At the PET-OMAD-S (machine-learned potential) level, cubic AgPbSb (F-43m) shows a G_VRH of 4.39 GPa, an E_VRH of 12.83 GPa, an elastic modulus C11 of 79.70 GPa, an elastic modulus C12 of 44.42 GPa, an elastic modulus C44 of 0.78 GPa and a ν_VRH of 0.462.

At the PET-OMat-S+D3(BJ) (machine-learned potential) level, tetragonal KNaS (P4/nmm) shows a G_VRH of 12.49 GPa, an E_VRH of 32.19 GPa, a ν_VRH of 0.288, a polycrystalline longitudinal sound velocity of 4.678 km s⁻¹, a polycrystalline transverse sound velocity of 2.553 km s⁻¹ and a Debye temperature (elastic) of 281.9 K.

At the PET-OMAD-S+D3(BJ) (machine-learned potential) level, trigonal HgZn3S3Te (P3m1) shows a G_VRH of 17.81 GPa, an E_VRH of 49.06 GPa, an elastic modulus C11 of 87.31 GPa, an elastic modulus C12 of 52.10 GPa, an elastic modulus C13 of 48.68 GPa and an elastic modulus C33 of 134.0 GPa.

At the PET-OMAD-S (machine-learned potential) level, tetragonal CaPtBN (P4/nmm) shows a G_VRH of 67.79 GPa, an E_VRH of 176.2 GPa, an elastic modulus C11 of 211.7 GPa, an elastic modulus C12 of 128.0 GPa, an elastic modulus C13 of 92.15 GPa and an elastic modulus C33 of 273.9 GPa.

According to PET-MAD-S 1.6+D3(BJ) (machine-learned potential), LiCu2PSe4 (I-42m) has a G_VRH of 21.76 GPa, an E_VRH of 57.71 GPa, an elastic modulus C11 of 75.45 GPa, an elastic modulus C12 of 43.73 GPa, an elastic modulus C13 of 47.76 GPa and an elastic modulus C33 of 68.97 GPa.

At the SG4 level, trigonal Al3B3As4Sb2 (P3m1) shows a G_VRH of 39.49 GPa, an E_VRH of 102.2 GPa, an elastic modulus C11 of 131.7 GPa, an elastic modulus C12 of 43.47 GPa, an elastic modulus C13 of 53.43 GPa and an elastic modulus C33 of 195.4 GPa.

At the EAM (force field) level, monoclinic NiAl5 (C2/m) shows a G_VRH of 37.91 GPa, an E_VRH of 100.0 GPa, a ν_VRH of 0.319, a polycrystalline longitudinal sound velocity of 6.478 km s⁻¹, a polycrystalline transverse sound velocity of 3.340 km s⁻¹ and a Debye temperature (elastic) of 444.0 K.

According to SevenNet-l3i5 (machine-learned potential), monoclinic MoCu2Al (P2/m) has a G_VRH of 48.52 GPa, an E_VRH of 131.0 GPa, a ν_VRH of 0.350, a polycrystalline longitudinal sound velocity of 5.299 km s⁻¹, a polycrystalline transverse sound velocity of 2.546 km s⁻¹ and a Debye temperature (elastic) of 354.8 K.

At the PET-MAD-S 1.6 (machine-learned potential) level, hexagonal Sr2PtCuAs2 (P-6m2) shows a G_VRH of 33.00 GPa, an E_VRH of 84.46 GPa, an elastic modulus C11 of 129.2 GPa, an elastic modulus C12 of 58.43 GPa, an elastic modulus C13 of 35.53 GPa and an elastic modulus C33 of 81.40 GPa.

According to PET-MAD-S 1.6 (machine-learned potential), tetragonal Pt3AuZn4 (P4/mmm) has a G_VRH of 50.74 GPa, an E_VRH of 136.8 GPa, an elastic modulus C11 of 241.4 GPa, an elastic modulus C12 of 98.38 GPa, an elastic modulus C13 of 129.8 GPa and an elastic modulus C33 of 162.5 GPa.

At the DFT-PBEsol level, orthorhombic Ga3BNAs3 (Pmm2) shows a G_VRH of 59.14 GPa, an E_VRH of 148.3 GPa, a ν_VRH of 0.254, a Vickers hardness predicted by an empirical model of 8.930 GPa, a polycrystalline longitudinal sound velocity of 5.672 km s⁻¹ and a polycrystalline transverse sound velocity of 3.256 km s⁻¹.

According to MACE-MPA-0 (machine-learned potential), monoclinic Cr6Al2GaC3 (C2/m) has a G_VRH of 96.47 GPa, an E_VRH of 248.5 GPa, a frequency of the highest optical mode at Γ in the computed cell of 581.8 cm^-1, an energy of mixing ΔE_mix (reference states: Cr2AlC and Cr2GaC, both in space group R-3m) of -1.376 meV atom⁻¹, a ν_VRH of 0.288 and a polycrystalline longitudinal sound velocity of 7.404 km s⁻¹.

According to MACE-MPA-0 (machine-learned potential), hexagonal ScRh3 (P6_3/mmc) has a G_VRH of 70.06 GPa, an E_VRH of 185.6 GPa, an elastic modulus C11 of 286.6 GPa, an elastic modulus C12 of 134.0 GPa, an elastic modulus C13 of 109.9 GPa and an elastic modulus C33 of 305.8 GPa.

At the MACE-MPA-0 (machine-learned potential) level, Hf2WPt (Fm-3m) shows a G_VRH of 87.78 GPa, an E_VRH of 230.6 GPa, an elastic modulus C11 of 288.2 GPa, an elastic modulus C12 of 165.3 GPa, an elastic modulus C44 of 111.5 GPa and a ν_VRH of 0.314.

At the PET-MAD-S 1.6 (machine-learned potential) level, orthorhombic CsLi2Bi (Pmmn) shows a G_VRH of 10.19 GPa, an E_VRH of 24.88 GPa, a frequency of the highest optical mode at Γ in the computed cell of 381.9 cm^-1, a ν_VRH of 0.221, a polycrystalline longitudinal sound velocity of 2.553 km s⁻¹ and a polycrystalline transverse sound velocity of 1.528 km s⁻¹.

At the PET-OMAD-S (machine-learned potential) level, tetragonal In2BiP (P-4m2) shows a G_VRH of 16.70 GPa, an E_VRH of 44.72 GPa, a frequency of the highest optical mode at Γ in the computed cell of 276.4 cm^-1, an energy of mixing ΔE_mix (reference states: InP and InBi, both in space group F-43m) of 67.71 meV atom⁻¹, a ν_VRH of 0.339 and a polycrystalline longitudinal sound velocity of 3.305 km s⁻¹.

At the PET-OMAD-S (machine-learned potential) level, rhombohedral LaPdGaZn (R3m) shows a G_VRH of 19.67 GPa, an E_VRH of 53.99 GPa, an elastic modulus C11 of 143.3 GPa, an elastic modulus C12 of 84.52 GPa, an elastic modulus C13 of 53.92 GPa and an elastic modulus C33 of 60.15 GPa.

According to DFT-PBEsol, Zn3Ga3Sb2AsS3 (Cm) has a G_VRH of 33.67 GPa, an E_VRH of 85.61 GPa, a frequency of the highest optical mode at Γ in the computed cell of 310.1 cm^-1, an energy of mixing ΔE_mix (reference states: ZnGaAsS and ZnGaSbS, both in space group R3m) of 2.551 meV atom⁻¹, a ν_VRH of 0.271 and a polycrystalline longitudinal sound velocity of 4.662 km s⁻¹.

At the DFT-PBEsol level, trigonal RbSrSbCl6 (P312) shows a G_VRH of 4.44 GPa, an E_VRH of 11.83 GPa, an elastic modulus C11 of 24.98 GPa, an elastic modulus C12 of 15.94 GPa and an elastic modulus C13 of 8.54 GPa.

At the DFT-PBEsol level, rhombohedral Sn7S2Se2Te3 (R-3m) shows a G_VRH of 30.90 GPa, an E_VRH of 77.68 GPa, an elastic modulus C11 of 93.58 GPa, an elastic modulus C12 of 28.04 GPa, an elastic modulus C13 of 40.74 GPa and an elastic modulus C33 of 73.67 GPa.

According to PET-OMat-S (machine-learned potential), monoclinic ZrTaPd10 (C2/m) has a G_VRH of 68.36 GPa, an E_VRH of 181.0 GPa, a ν_VRH of 0.324, a polycrystalline longitudinal sound velocity of 4.733 km s⁻¹, a polycrystalline transverse sound velocity of 2.414 km s⁻¹ and a Debye temperature (elastic) of 321.2 K.

At the PET-OMat-S (machine-learned potential) level, tetragonal Nb3IrPt2 (P4/mmm) shows a G_VRH of 106.9 GPa, an E_VRH of 277.2 GPa, an elastic modulus C11 of 428.1 GPa, an elastic modulus C12 of 86.04 GPa, an elastic modulus C13 of 154.9 GPa and an elastic modulus C33 of 394.9 GPa.

At the SevenNet-0 (machine-learned potential) level, hexagonal Hf2GeN (P6_3/mmc) shows a G_VRH of 48.77 GPa, an E_VRH of 130.2 GPa, an elastic modulus C11 of 206.4 GPa, an elastic modulus C12 of 96.05 GPa, an elastic modulus C13 of 108.5 GPa and an elastic modulus C33 of 151.9 GPa.

According to SevenNet-0 (machine-learned potential), monoclinic Sr2LaTaO6 (C2/m) has a G_VRH of 47.72 GPa, an E_VRH of 126.4 GPa, a frequency of the highest optical mode at Γ in the computed cell of 738.8 cm^-1, a ν_VRH of 0.325, a polycrystalline longitudinal sound velocity of 5.392 km s⁻¹ and a polycrystalline transverse sound velocity of 2.746 km s⁻¹.

According to DFT-HSE06, tetragonal CrGe2 (I4/mmm) has a G_VRH of 138.4 GPa, an E_VRH of 326.5 GPa, an elastic modulus C11 of 316.6 GPa, an elastic modulus C12 of 97.57 GPa, an elastic modulus C13 of 95.82 GPa and an elastic modulus C33 of 317.2 GPa.

According to MACE-MPA-0 (machine-learned potential), tetragonal ordered Zr2Si0.25Ge0.75 (P422) has a G_VRH of 75.03 GPa, an E_VRH of 185.1 GPa, a frequency of the highest optical mode at Γ in the computed cell of 228.8 cm^-1, an energy of mixing ΔE_mix (reference states: Zr2Si and Zr2Ge, both in space group I4/mcm) of 2.374 meV atom⁻¹, a ν_VRH of 0.234 and a polycrystalline longitudinal sound velocity of 5.647 km s⁻¹.

According to PET-MAD-S 1.6 (machine-learned potential), monoclinic LaY3Te4F4 (P2/m) has a G_VRH of 26.43 GPa, an E_VRH of 69.49 GPa, a frequency of the highest optical mode at Γ in the computed cell of 396.9 cm^-1, a ν_VRH of 0.314, a polycrystalline longitudinal sound velocity of 4.240 km s⁻¹ and a polycrystalline transverse sound velocity of 2.206 km s⁻¹.

According to DFT (LDA), ilmenite-type calcium metaplumbate (R-3) has a G_VRH of 52.64 GPa, an E_VRH of 138.2 GPa, an elastic modulus C11 of 223.3 GPa, an elastic modulus C12 of 115.8 GPa and an elastic modulus C13 of 76.17 GPa.

According to DFT-PBEsol, ScNbO4 (C2/m) has a G_VRH of 51.54 GPa, an E_VRH of 140.0 GPa, a total energy with respect to the P2/c structure of 13.06 meV atom⁻¹, a ν_VRH of 0.358 and a polycrystalline longitudinal sound velocity of 7.540 km s⁻¹.

According to MACE-MPA-0 (machine-learned potential), trigonal FeMo3Al2 (P3m1) (remark: not the ground state) has a G_VRH of 56.69 GPa, an E_VRH of 153.2 GPa, a frequency of the highest optical mode at Γ in the computed cell of 296.9 cm^-1, an energy of mixing ΔE_mix (reference states: Fe2Al and Mo2Al, both in space group P-3m1) of 83.95 meV atom⁻¹, a ν_VRH of 0.352 and a polycrystalline longitudinal sound velocity of 5.702 km s⁻¹.

According to DFT-r2SCAN, rhombohedral ordered Sn0.6Ge0.1Si0.3 (R3m) has a G_VRH of 32.03 GPa, an E_VRH of 80.32 GPa, an elastic modulus C11 of 96.90 GPa, an elastic modulus C12 of 33.98 GPa, an elastic modulus C13 of 27.56 GPa and an elastic modulus C33 of 117.9 GPa.

Experiment gives Nb2TiMo (alloy, Im-3m) a Debye temperature of 322 K (calorimetric, T^3 term of low-temperature heat capacity). According to PET-MAD-S 1.6 (machine-learned potential), monoclinic Nb2TiMo (C2/m) has a G_VRH of 29.92 GPa, an E_VRH of 83.51 GPa, a ν_VRH of 0.396, a polycrystalline longitudinal sound velocity of 4.661 km s⁻¹, a polycrystalline transverse sound velocity of 1.936 km s⁻¹ and a Debye temperature (elastic) of 252.9 K.